First-principles data

trigonal TiCrSe2(10-10) surface (P-3m1), 9.5-Å-thick slab | PBE | work function Φ: 4.34 eV
rhombohedral Ga3FeO6 (R3) | PBEsol | volumetric mass density: 6.089 g cm⁻³ | average nearest-neighbor distance ⟨dNN⟩: 1.933 Å | cell parameter a: 5.023 Å | unit cell dimension c: 13.52 Å | mean separation ⟨d⟩ between iron and its 6 closest neighbors: 2.043 Å | mean separation ⟨d⟩ between gallium and its 6 closest neighbors: 2.006 Å
In3Al2GaN6 (Cm), (010) surface, 10.0 Å film | r2SCAN | CBM depth below vacuum: 4.20 eV
InS, free-standing 2D crystal | HSE06 | ionization potential: 6.87 eV
trigonal CoNiCu2Al6(11-20) surface (P3m1), 4.0-Å-thick slab | PBEsol | work function Φ: 4.59 eV
B20 RhSn | r2SCAN | heat of formation: -0.45 eV atom⁻¹
graphite (C) (P63/mmc), sheet, 5 layers | rev-vdW-DF2 | computed band-gap energy: 0.00 eV [experimental value: C (P63/mmc): band gap 0.0 eV (film, 1 layer, electrical transport in field-effect transistors)]
rhombohedral LiZn3SbO6 (R-3c), Pt atom occupying a Li lattice site (Pt_Li), substituted fraction x = 1/4 | PBEsol | substitutional energy: 6.34 eV
hexagonal WMo3N4(11-20) surface (P-6m2), 5.7-Å-thick slab | PBE (remark: doubtful: it includes the strain energy of another functional's geometry) | γ_surf: 2.32 J/m^2
SiO2 (P6322), Ge substituting for Si, 1 in 12 | PBEsol | cell parameter a: 5.075 Å | unit cell dimension c: 8.650 Å | mean distance between the dopant and its 4 nearest neighbours: 1.730 Å | volumetric strain based on volume per atom: 0.472 %
Mo2SSe3 (P3m1), Br substituting for S, 1 in 4 | r²SCAN+D3(BJ) | computed largest energy gap near the Fermi level: 0.618 eV | computed E_LUMO − E_HOMO: 0.000 eV
VF3 (R-3c), Hf substituting for V, 25% Hf | PBEsol | total spin magnetic moment of the cell: 7 μB | largest local magnetic moment (spin contribution): 2.221 μB
Zn3CdGe2Si2O12 (P1) | PBEsol | computed band-gap energy: 2.43 eV
monoclinic CdNi2Br6 (C2/m), free-standing 2D crystal, 1L | rev-vdW-DF2 | net spin moment: 0.44 μB/atom
Ag3Cd (P63/mmc), (0001) surface, 9.6 Å film | PBEsol (remark: doubtful) | density of states within about 0.2 eV of the Fermi energy: 0.316 states/eV per atom
monoclinic Pt3SSe5 (Cm), free-standing 2D crystal, 2-layer slab | rev-vdW-DF2 (remark: doubtful) | CBM depth below vacuum: 4.92 eV
rhombohedral Hf2Zr2CN3 (R3m), S atom occupying a N lattice site (S_N) (next to 6 Zr), substituted fraction x = 1/12 | r2SCAN | cell parameter a: 3.270 Å | unit cell dimension c: 32.26 Å | mean distance between the dopant and its 6 nearest neighbours: 2.503 Å | volumetric strain based on volume per atom: 3.017 %
orthorhombic NbWO4(010) surface (Cmmm), 14.1-Å-thick slab | PBEsol | γ_surf: 1.19 J/m^2
orthorhombic TiVO4 (Cmmm) | AM05 | density of states within about 0.2 eV of the Fermi energy: 0.495 states/eV per atom | electron spin polarization in an energy window around EF: 98.74 % | largest local magnetic moment (spin contribution): 0.935 μB
monoclinic Si5C3 (Cm) | PBEsol | volume per atom: 12.5 Å3/atom
In5GaSe6, free-standing 2D crystal | PBE (remark: doubtful: it includes the strain energy of another functional's geometry) | heat of formation: -0.50 eV atom⁻¹
tetragonal Ga2PSb (I-42d) | PBEsol | volume per atom: 23.9 Å3/atom
monoclinic PbCdS2O6 (Pm) | PBE0@PBE | computed band-gap energy: 4.63 eV
B27 TiSi(010) surface, 3.6-Å-thick slab | PET-MAD-S 1.6 (machine-learned potential) | γ_surf: 1.99 J/m^2
WGeSi (Cm) | r2SCAN (remark: doubtful: it includes the strain energy of another functional's geometry) | heat of formation: -0.06 eV atom⁻¹
trigonal Li2MgAg3 (P-3m1) | PBE | density of states within about 0.4 eV of the Fermi energy: 0.316 states/eV per atom | Γ-point frequency of the computational cell's topmost phonon branch: 332.5 cm⁻¹ | directionally averaged bare plasma frequency: 7.277 eV | bare in-plane plasma frequency ωp,ab: 7.349 eV | c-axis Drude plasma frequency: 7.132 eV | directionally averaged resistivity–mean free path product: 9.835 10⁻¹⁶ Ω m²
elpasolite Rb2NaFeF6, Ba atom occupying a Rb lattice site (Ba_Rb), substituted fraction x = 1/8 | PBEsol+U | total spin magnetic moment of the cell: 19 μB | largest local magnetic moment (spin contribution): 3.911 μB
In2Ga4AsSb5 (Pm), Sn substituting for Sb (site 4 of 5), 20% Sn | r2SCAN | density of states within about 0.4 eV of the Fermi energy: 0.147 states/eV per atom
rhombohedral Bi2S3 (R-3m), free-standing 2D crystal, 1L | HSE06@PBE | computed band-gap energy: 1.72 eV [experimental value: bulk Bi2S3 (Pnma): band gap 1.28 eV]
δ′-NbN (P63/mmc) | MACE-MPA-0 (machine-learned potential) | volume per atom: 10.9 Å3/atom [experimental value: volume 10.55 Å³/atom (diffraction)]
MnCrAl2O4Cl4 (Fmm2), sheet, 2 layers | LDA+U | largest local magnetic moment (spin contribution): 3.925 μB
rhombohedral Zn5Se4Te(11-20) surface (R3m), 4.0-Å-thick slab | LDA | CBM depth below vacuum: 3.48 eV